DFT results

* Y2SnSbTe2 [P-4m2, #115]: DFT-r2SCAN electrical resistivity due to phonon scattering at 300 K along the least resistive direction 30.19 μΩ-cm, ρ_max/ρ_min over crystal directions 5.92, phonon-limited resistivity at 77 K from the Ziman formula (r2SCAN) 8.39 μΩ-cm, temperature coefficient of the phonon-limited resistivity at 300 K in r2SCAN 0.35 % per K, electron transport lifetime τ_tr at 300 K (Drude model, r2SCAN) 6.8 fs, r2SCAN plasma frequency 4.16 eV
* germanium diphosphide [Pmc21, #26]: DFT-HSE06 calculated minimum direct energy gap 1.93 eV
* ScAlSe3 [C2/m, #12]: r2SCAN, of the electrons alone, at long wavelengths refr. index 2.639, birefringence 0.104
* YIrC [P42/mmc, #131]: r2SCAN+rVV10 formation enthalpy -0.61 eV atom⁻¹
* zirconium(I) chloride [P-3m1, #164]: rev-vdW-DF2 mean atomic volume 22.0 Å^3/atom [lab value: ZrCl (R-3m): volume = 22.37 Å³/atom (diffraction)]
* Na2Si2Se5 [Cmcm]: r2SCAN+rVV10 total magnetic moment per atom 0.00 μB/atom
* BaAcTe2F3 [P4mm, #99]: r2SCAN+rVV10, from the optical spectrum plasma frequency of the conduction electrons 5.18 eV
* Li2FeTcO6 [R3]: r2SCAN+U maximum local magnetic moment 3.79 Bohr magnetons, μ_0M_s 0.00 T, magnetic energy difference ΔE = E_other − E_FM (lowest-energy other order) -33.1 meV per magnetic atom
* Ti2Mo3Si3 [Cmcm, #63]: r2SCAN+rVV10 mean atomic volume 14.7 Å^3/atom
* Aurivillius-phase SBT [Cmc21, #36]: DFT-HSE06 calculated minimum direct energy gap 3.76 eV [lab value: band gap = 3.94 eV (photoconductivity)]
* LiMnSb [P4/nmm]: r2SCAN+rVV10 mean atomic volume 19.4 Å^3/atom
* FeOCl-type titanium nitride bromide: r2SCAN+D4 mean atomic volume 18.4 Å^3/atom [lab value: volume = 18.26 Å³/atom (diffraction)]
* tantalum orthoborate [I41/a, #88]: DFT-HSE06 calculated minimum direct energy gap 4.92 eV
* ordered CaIn1.5Al0.5 [P3m1, #156]: DFT-r2SCAN mass per unit volume 4.84 g/cm^3, E_hull (compound itself excluded from the hull) 14 meV/atom, cohesive energy 3.01 eV atom⁻¹, density of states at the Fermi energy 0.13 per eV per atom
* Na11Hg2Cd2 [C222, #21]: DFT-r2SCAN calculated band-gap energy 0.00 eV
* trisodium borate [Cmc21, #36]: DFT-r2SCAN static dielectric constant ε_0 6.9